DFT results

According to PBEsol, Cu₂ScLuO₂Se₂ (P4mm) has a bulk modulus of 98 GPa.

According to r²SCAN, GaIn2B2As5 (Cm) has a calculated band gap of 0.41 eV.

At the LDA level, ReB2-type RuB₂ shows a volume of 8.6 Å³ per atom. In experiments on RuB2 (Pmmn), the volume is 8.97 Å³/atom (diffraction).

According to PBEsol, Ni₃La₂P₄ (P-4m2) has an energy of formation of -1.10 eV per atom.

At the LDA level, InBiO₃ (Pna2₁) (+1% equibiaxial strain in (010)) shows a calculated band gap of 2.83 eV.

At the HSE06 level, In₂SbTe (P4/mmm) shows a lowest optical phonon at the zone centre (negative if imaginary) of 27.62 cm⁻¹.

At the PET-OMat-S (machine-learned potential) level, Rh₃AsP (I2₁2₁2₁) (+0.8% equibiaxial strain in (100)) (remark: without LO-TO splitting) shows a top optical phonon of 373 cm⁻¹.

At the SevenNet-0 (machine-learned potential) level, Pb2ClF5 (I4mm) shows an energy of formation of -1.89 eV per atom.

According to AFQMC, CsAgC2 (C2/m) has a cohesive energy of 4.360 eV/atom.

At the vdW-DF2 level, GaCoFeTi (F-43m) (at the lattice parameters of TiFeCoAl) shows a density of states within about 0.2 eV of the Fermi level of 0.229 states/eV per atom, a mean Fermi velocity of 2.035 10⁵ m/s and a largest spin moment on one atom of 0.000 μB.

According to SG4, delafossite AlAgO₂ (R-3m) ([0001]–[11-20] shear strain: +1.5%) (remark: without LO-TO splitting) has a top optical phonon of 692 cm⁻¹. Measurements on unstrained AlAgO2 (3-layer polytype, R-3m) find a highest zone-centre phonon of 711 cm⁻¹ (powder, Raman).

At the HSE06 level, Zn₅HgCdSe₇ (R3m) shows a calculated band gap of 1.25 eV.

According to rSCAN, Hf2VAu (P4/mmm) (on the lattice of Ti2VAu) has a density of states within about 0.2 eV of the Fermi level of 0.866 states/eV per atom and a mean Fermi velocity of 3.907 10⁵ m/s.

At the r²SCAN level, Li3AuSe2 (R-3c) shows a density of 5.300 g/cm³, a mean distance to the nearest neighbour of 2.547 Å, a lattice constant a of 7.013 Å, a lattice constant c of 16.58 Å and a mean distance from the Li site to its 6 nearest neighbours of 2.745 Å.

At the r²SCAN level, HfCuNiAl (F-43m) (on the lattice of HfPdNiAl) shows a net moment of 0.00 μB per atom.

According to AM05, BiZnP (I2₁2₁2₁) has a density of states within about 0.2 eV of the Fermi level of 0.035 states/eV per atom.

According to r²SCAN, YBO₂Se (Cmc2₁) has a mean electron mass of 1.35 electron masses.

According to HSE06, BaSrCa2P2O (I4mm) (+1% uniaxial strain along [001]) (remark: without LO-TO splitting) has a top optical phonon of 383 cm⁻¹.

According to LDA, BiInTe₂ (C2/m) (remark: doubtful: it includes the strain energy of another functional's geometry) has an energy of formation of -0.10 eV per atom.

At the PBEsol level, Al₅GaPAs₅ (P3m1) shows a calculated band gap of 1.25 eV.

At the HSE06 level, Mg2Cd3S5 (Imm2) (-1% biaxial strain in the (100) plane) shows a calculated smallest direct gap of 2.859 eV.

At the HSE06 level, α-PbO2-type GeO₂ (-1.5% equibiaxial strain in (001)) shows a calculated band gap of 4.25 eV. Measurements on unstrained GeO2 (rutile, P42/mnm) find a band gap of 4.6 eV.

According to EAM (force field), γ′-Ni₃Ti has a bulk modulus of 141 GPa.

At the r²SCAN level, alpha-ThSi2-type LaGe2 (I41/amd) (+0.5% uniaxial strain along [001]) shows a volume of 24.1 Å³ per atom.

According to PET-OMat-S (machine-learned potential), HfZrCo2Cd (C2) has a volume of 16.9 Å³ per atom.

At the r²SCAN level, Cu₂TaZr₃Hf₂ (I4mm) shows a volume of 19.4 Å³ per atom.

According to optPBE-vdW, HZnOF (Pnma) ([100]–[010] shear strain: +4.5%) has a calculated smallest direct gap of 2.669 eV.

At the MACE-MPA-0 (machine-learned potential) level, Y₃MgCa₂Te₃Se₃ (Cm) shows a transverse speed of sound in a polycrystal of 2.290 km/s and an elastic Debye temperature of 252.9 K.

At the MS-B86bl level, VLiTe₂ (P6₃/mmc) shows an energy of formation of -0.54 eV per atom.

At the LDA level, Ir₂YCa (P4/mmm) shows a calculated band gap of 0.00 eV.

At the r2SCAN+D3(BJ) level, TiMoS4 (R3m) (-2.4% uniaxial strain along [1-100]) shows a mean transverse strain of 0.575 %.

According to PET-OMat-S (machine-learned potential), Ta₅HfC₆ (P-3m1) has a bulk modulus of 298 GPa.